First-principles data

r2SCAN meta-GGA run on ordered Sn0.75Ge0.25Se2 (space group C2, No. 5) finished: volume = 31.5 Å³/atom
PET-OMAD-S (machine-learned potential) run on RbLiZnF6 (space group P312, No. 149), +1.5% [0001] uniaxial strain finished: volume = 15.7 Å³/atom
SG4 run on FrCdCl3 (space group Pm-3m, No. 221) finished: volume = 28.8 Å³/atom
Stillinger-Weber (force field) run on wurtzite zinc sulfide (space group P63mc, No. 186) finished: volume = 19.7 Å³/atom; vs experimental value: volume 19.81 Å³/atom (diffraction)
HSE06 hybrid DFT run on HfAuZn2 (space group Immm, No. 71) finished: volume = 16.5 Å³/atom
r2SCAN meta-GGA run on CaCuSb (space group P63/mmc, No. 194) finished: volume = 23.4 Å³/atom; vs experimental value: volume 23.29 Å³/atom (diffraction)
DFT (PBEsol) run on Li4BaSr3P4 (space group C2/m) finished: volume = 22.4 Å³/atom
r2SCAN meta-GGA run on YN (yttrium nitride) (space group P63/mmc, No. 194) finished: volume = 17.1 Å³/atom; vs experimental value: YN (Fm-3m): volume 14.65 Å³/atom (diffraction)
DFT (PBEsol) run on Hg3SSe2 (space group P3m1) finished: volume = 27.7 Å³/atom
MS0 run on RbScO2 (space group P63/mmc, No. 194), +1% [1-100] uniaxial strain finished: volume = 15.0 Å³/atom; vs experimental value: unstrained RbScO2 (P63/mmc): volume 14.63 Å³/atom (diffraction)
HISS run on Al6P2AsSb3 (space group P3m1, No. 156) finished: volume = 24.9 Å³/atom
r²SCAN+D3(BJ)-ATM run on SrCaSn3O8 (space group Cm, No. 8) finished: volume = 14.3 Å³/atom